DFT results

C1 O2 (space group #15) (at 3 GPa) was studied in r2SCAN+D3(BJ), where its atomic volume equals 12.4 Å3/atom. As measured, C1 O2 (Pa-3) at ambient pressure has a volume of 14.82 Å³/atom (150 K, diffraction).